Simulation summary

Calculations on Rb2Ba3Ag18 (space group R-3m) with r2SCAN+rVV10 yield a formation energy of -0.1 eV/atom.

With DFT-HSE06, we obtain for orthorhombic lithium superoxide a calculated E_g^dir of 2.36 eV.

Calculations on the (110) face of MgBeSe2 (space group Pna21, No. 33) with DFT-r2SCAN yield an IP of 6.6 eV.

With RPBE, we obtain for the (01-15) surface of Mn2CoAs3 (space group R-3m) a ΔE_H (RPBE) of 0.07 eV, a ΔE_S (RPBE) of -0.24 eV and a difference in energy of adsorption (H minus S) at the GGA-RPBE level of 0.30 eV.

Calculations on PbHg10Ge4Te20 (space group I-4) with DFT-r2SCAN yield a mean atomic volume of 34 Å³ per atom.

Calculations on CuW2O6 (space group R32, No. 155) with DFT-r2SCAN yield a formation energy of -1.9 eV/atom.

With DFT-r2SCAN, we obtain for interstitial H (H_i) in Ir3In3Ge4 (space group Im-3m, No. 229) an E_bind (single H interstitial) of -0.21 eV, an effective volume of one added hydrogen atom of 3.7 Å³ and a ΔM_tot of the cell on adding one H atom of 0.00 Bohr magnetons.

Calculations on hexagonal gallium(II) sulfide with r2SCAN+rVV10 yield a shear modulus of 22 GPa and a Young's modulus of elasticity of 55 GPa.

Calculations on ZrCuGe (space group Pnma, No. 62) with DFT-PBEsol yield a formation energy of -0.7 eV/atom.

Calculations on CoNb2O3 (space group P4/mmm, No. 123) with DFT-PBEsol yield a magnetic moment per atom of 0.0 μB per atom.

Calculations on Cu2Ti6O13 (space group C2/m, No. 12) with DFT-r2SCAN yield a mass density of 3.87 g/cm3, a signed distance to the hull of all other phases (positive above) of 37 meV atom⁻¹ and a cohesive energy per atom of 6.36 eV/atom.

With HSE06+D3, we obtain for Ag2HgGeSe3S (space group Cm, No. 8) a magnetic moment per atom of 0.0 μB per atom.

With r2SCAN+rVV10, we obtain for K2ZnZrSe3S (space group Cm, No. 8) a mean atomic volume of 25 Å³ per atom.

Calculations on ScCoGe (space group Pnma, No. 62) with DFT-r2SCAN yield a shear modulus of 77 GPa and a Young's modulus of elasticity of 189 GPa.

With r2SCAN+rVV10, we obtain for the (100) face of VFeSb (space group F-43m, No. 216) a surface energy per unit area of 1.8 J/m².

With r2SCANh, we obtain for Cu2CdSiTe2S2 (space group C2, No. 5) a mean atomic volume of 23 Å³ per atom.

Calculations on VWGaB2 (space group Pmmn) with DFT-r2SCAN yield a shear modulus of 164 GPa and a Young's modulus of elasticity of 405 GPa.

With DFT-r2SCAN, we obtain for Nd2Sc13Hf15N30 (space group C2/m, No. 12) a formation energy of -2.1 eV/atom.

With DFT-r2SCAN, we obtain for Er3RhB4 (space group P-6m2) a mean atomic volume of 14 Å³ per atom.

With r2SCAN+U+rVV10, we obtain for BiFeO3 (space group P4mm) a mass density of 7.96 g/cm3 and a signed distance to the hull of all other phases (positive above) of 24 meV atom⁻¹. In the lab, BiFeO3 (R3c) shows a density of 8.4 g/cm³.

With r2SCAN+rVV10, we obtain for villiaumite (sodium fluoride) a bulk elastic modulus of 57 GPa. When NaF (Fm-3m) is measured, the bulk modulus is 46.5 GPa (rocksalt, 293 K).

With rev-vdW-DF2, we obtain for Hg3Ti5Br10 (space group P3m1, No. 156) a magnetic moment per atom of 0.0 μB per atom.

Calculations on marcasite-type iron diselenide with r2SCAN+rVV10 yield a mean atomic volume of 16 Å³ per atom. In the lab, it shows a volume of 16.51 Å³/atom (148 K, diffraction).

Calculations on AgIn27As27I (space group R3, No. 146) with DFT-HSE06 yield a mass density of 5.53 g/cm3 and a signed distance to the hull of all other phases (positive above) of 24 meV atom⁻¹.